Computed values

Formula & Space group & Case & Theory & Remark & Room-temperature resistivity [micro-ohm cm] & measured \\
\hline
Au2Mg2Ca & I4/mmm & - & DFT-r2SCAN & - & 9.0 & - \\
Ti3ZrC2 & Pm & - & DFT-PBEsol & - & 29.9 & - \\
MgZnRh2 & P4/mmm & - & DFT-PBEsol & - & 6.9 & - \\
NbPdZn2 & P4/mmm & - & DFT-r2SCAN & - & 14.2 & - \\
AlB2-type ZrB2 & P6/mmm & - & DFT-r2SCAN & doubtful: two programs disagree under PBEsol & 5.2 & resistivity = 9.2 μΩ cm (AlB2 type, 293 K) \\
Y3LiNiCuAl3 & P-6 & - & DFT-PBEsol & - & 54.9 & - \\
TaSc2C2 & C2/c & - & DFT-r2SCAN & - & 27.1 & - \\
Sn2Ni & Fm-3m & - & DFT-r2SCAN & - & 8.3 & - \\
Al3Cu2La & P6/mmm & - & DFT-r2SCAN & - & 16.3 & - \\
Ru5GeSi4 & P4/mmm & - & DFT-PBEsol & - & 5.0 & - \\
Ta4CN3 & Pmm2 & - & DFT-r2SCAN & - & 29.0 & - \\
Zn2Cu2Ca & I4/mmm & - & DFT-PBEsol & - & 9.1 & - \\
NiPtSi & P3m1 & ε_[1-100] = +2.4%, uniaxial & DFT-r2SCAN & - & 10.9 & unstrained NiPtSi (P-62m): resistivity = 273 μΩ cm (polycrystal, 300 K, four-probe) \\
CaRuGa2 & P4/mmm & - & DFT-PBEsol & - & 33.1 & - \\
Sc2As & P4/nmm & - & DFT-r2SCAN & - & 42.9 & - \\
TiCu4 & I4/m & - & DFT-PBEsol & - & 18.9 & - \\
TaW3CN3 & Pmm2 & - & DFT-PBEsol & - & 23.9 & - \\
NiAs-type SnAu & - & - & DFT-r2SCAN & - & 11.8 & resistivity = 10 μΩ cm (nickel arsenide structure, 298 K, approximate) \\
AuPt2 & P-3m1 & - & DFT-r2SCAN & - & 10.5 & - \\
W2IrCo & I4/mmm & - & DFT-r2SCAN & - & 8.2 & - \\
GaHf2As3 & P-4m2 & - & DFT-PBEsol & - & 27.6 & - \\
CuZn2Pt & Cmmm & - & DFT-r2SCAN & - & 8.2 & - \\
CuCdLa2Si2 & P-6m2 & - & DFT-PBEsol & doubtful & 201.1 & - \\
Hf2GaB6 & P6/mmm & - & DFT-PBEsol & - & 13.6 & - \\